First-principles data

Crystal & Space group & Case & Method & Volume [Å^3/atom] & experimental value \\
\hline
CaSn3O7 & P-1, #2 & - & r2SCAN & 12.7 & - \\
SrSnF6 & R-3, #148 & - & r2SCAN & 13.2 & - \\
Ag3TaO4 & C2/c & - & r2SCAN & 13.9 & - \\
ordered Cs0.125K0.875Si & Pa-3, #205 & no spin & r2SCAN+rVV10 & 33.4 & - \\
MgIn2Sb2Te & Cmc2_1, #36 & - & r2SCAN+rVV10 & 34.5 & - \\
BaScGe & I4/mmm, #139 & - & r2SCAN & 30.5 & - \\
NiZn2 & P63/mmc & - & r2SCAN & 12.4 & - \\
Ti9O17 & P-1 & - & r2SCAN & 10.5 & volume 10.53 Å³/atom (diffraction) \\
NdYGaAlO6 & P-1, #2 & - & r2SCAN & 10.9 & - \\
hexagonal monocalcium aluminate & - & - & r2SCAN & 12.8 & CaAl2O4 (P21/c): volume 12.76 Å³/atom (diffraction) \\
Sc2Mg2Zr2Nb4CuAl9 & R-3m, #166 & - & PBEsol & 17.2 & - \\
PdAl & P2_13, #198 & - & r2SCAN & 14.4 & - \\
Li2CaHgAl6Si6O24 & P-3, #147 & - & r2SCAN & 12.6 & - \\
Ce7Y2Pt2Pa2O24 & Immm, #71 & - & r2SCAN & 13.2 & - \\
LiY7Ni7TiF40 & P1, #1 & - & r2SCAN+U & 14.2 & - \\
ZnZr2N3 & R3m, #160 & - & r2SCAN & 12.3 & - \\
YPdPt2 & P4/mmm, #123 & - & LDA & 16.3 & - \\
Mg3Ge3V2O12 & I2_12_12_1, #24 & - & r2SCAN+U & 10.5 & - \\
La5Ga2Si2O4Cl2 & P-4m2, #115 & - & r2SCAN+rVV10 & 20.5 & - \\
Sn3O2F2 & P2_1/m, #11 & - & r2SCAN+rVV10 & 17.2 & - \\
Sr2Pd3H9 & P4/mmm, #123 & - & r2SCAN & 10.8 & - \\
Fe3Ga2 & I4/mmm & - & r2SCAN & 12.7 & - \\
NaLaCO4 & Pnma, #62 & - & r2SCAN+rVV10 & 11.4 & - \\
BaAs & P-62m, #189 & - & r2SCAN & 36.4 & - \\